DFT results

Compound; Symmetry; Method; Volume per atom [Å^3/atom]; experiment
magnesium tantalate; No. 38; DFT-PBE; 17.4; MgTa2O6 (P42/mnm): volume 11.38 Å³/atom (diffraction)